When monoclinic ordered MnS0.5Te0.5 (#6) (+1.5% strain applied along the [100] axis) is calculated with r2SCAN+rVV10 (remark: doubtful), the hole mass (harmonic mean over directions) is 0.698 m_e.
We ran PBE+D3(BJ) on hexagonal ReMoS2Te2 (#187) and found that its lattice constant a is 3.375 Å, its lattice constant c is 12.64 Å, its density is 8.009 g/cm³ and its mean distance to the nearest neighbour is 2.553 Å.
We ran PBEsol on rhombohedral GaInO3 (gallium indium oxide) (#167) (remark: doubtful) and found that its hole mass (harmonic mean over directions) is 1.199 m_e.
Experimentally, InAs0.5Sb0.5 (alloy, zinc blende, F-43m) has a band gap of 0.11 eV (film, 5 K, magneto-infrared transmission). We ran HSE06 on tetragonal ordered InAs0.5Sb0.5 (#115) and found that its calculated band gap is 0.23 eV.
When monoclinic Pb6SSe2Te3 (#12) is calculated with GFN1-xTB (tight binding), the volume is 27.4 Å³/atom.
We ran PBE on zinc-blende SiGe (F-43m) and found that its bulk modulus is 74 GPa.
We ran LDA on rhombohedral Cd2GeSiO6 (#146) and found that its calculated smallest direct gap is 2.049 eV.
We ran r2SCAN on CrNBr (Cmmm) (at 6 GPa) and found that its density of states within about 0.2 eV of the Fermi level is 0.361 states/eV per atom, its spin polarisation near the Fermi level is 96.73 % and its largest spin moment on one atom is 2.291 μB.